formula & symmetry & case & measured & theory & remark & result \\
\hline
hexagonal BiP2Sc3 & P6_3/mmc & uniaxial strain ∥ [0001]: -3% & - & DFT (PBEsol) & doubtful: the average over energy may be far from the value at the Fermi level itself, and can even change the other way & density of states within about 0.4 eV of the Fermi level 0.389 states/eV per atom \\
trigonal PbSeTeZn & P3m1 & - & - & DFT-LDA & - & theoretical smallest direct gap 0.826 eV \\
tetragonal NiPdRu2Sn4Ta4 & I-4 & - & - & HSEsol & - & electron effective mass 0.54 electron masses \\
TiMo3 & Fm-3m & - & - & BEEF-vdW & - & density of states within about 0.2 eV of the Fermi level 0.831 states/eV per atom; mean Fermi velocity 5.516 10⁵ m/s \\
HfZrO4 & Pc & - & - & r2SCAN meta-GGA & - & volume 11.2 Å³ per atom \\
triclinic C52H32N6 & P-1 & pressurized to 1.5 GPa & - & DFT-LDA & - & theoretical band gap 1.32 eV \\
rhombohedral GdMg2Ni9 & R-3m & - & - & TASK & doubtful: the run may have ended in a false, metastable or unconverged electronic or spin state & magnetic moment 0.86 μB per atom \\
monoclinic Cd2Hg2S3Se & Pm & - & - & PBEsol0 & - & theoretical smallest direct gap 1.431 eV \\
cubic PdPt4U & F-43m & - & - & vdW-DF-cx & - & theoretical band gap 0.00 eV \\
cubic gold & Fm-3m & - & volume = 16.88 Å³/atom (293 K, diffraction) & DFT-LDA & - & volume 16.5 Å³ per atom \\
UB2C & Pmma & - & - & HISS & - & density of states within about 0.2 eV of the Fermi level 0.255 states/eV per atom \\
triclinic Mg3S5SeZn3 & P1 & uniaxial strain ∥ [100]: -2.4% & - & HSE06 hybrid DFT & - & volume 21.6 Å³ per atom \\
orthorhombic magnesium indium telluride & Ama2 & - & - & DFT (PBEsol) & - & lowest optical phonon at the zone centre (negative if imaginary) 21.72 cm⁻¹ \\
CePd2In & Fm-3m & - & - & SevenNet-0 (machine-learned potential) & - & formation energy -0.73 eV per atom \\
rhombohedral lanthanum cobaltate & - & +0.5% (0001) biaxial strain & unstrained LaCoO3 (Pm-3m): volume = 11.15 Å³/atom (diffraction) & MS2 & - & volume 11.0 Å³ per atom \\
monoclinic BaO8V3 & C2/m & -1% (001) biaxial strain & - & HSE06 hybrid DFT & - & magnetic moment 0.08 μB per atom \\
cubic CoGaNiTa & F-43m & - & - & PET-OMat-S (machine-learned potential) & without LO-TO splitting & highest zone-center phonon 196 cm⁻¹ \\
tetragonal B2In3P5 & P4/mmm & - & - & r2SCAN meta-GGA & - & formation energy 0.54 eV per atom \\
rhombohedral Co2NiSc4Zn & R-3m & - & - & DFT (PBEsol) & - & volume 15.5 Å³ per atom \\
tetragonal MoNiRu2 & P4/mmm & uniaxial strain ∥ [100]: +1.6% & - & MS2 & - & density of states within about 0.2 eV of the Fermi level 0.566 states/eV per atom; mean Fermi velocity 5.116 10⁵ m/s \\
orthorhombic ferrous molybdate & Cmcm & in the unit cell of CuMoO4 & - & DFT (PBEsol) & - & density of states within about 0.4 eV of the Fermi level 0.420 states/eV per atom; spin polarisation near the Fermi level -99.90 %; largest spin moment on one atom 3.345 μB \\
trigonal GaIn2La3 & P-3m1 & +1.6% (11-20) biaxial strain & - & HSE06 hybrid DFT & - & theoretical band gap 0.00 eV \\
monoclinic PdSe4Sn & C2/m & initial space group C2/m & - & r2SCAN+rVV10 & - & shortest distance from Pd to another atom 2.528 Å \\
tetragonal FLiPbSe & P4/nmm & - & - & DFT-LDA & - & bulk modulus 60 GPa \\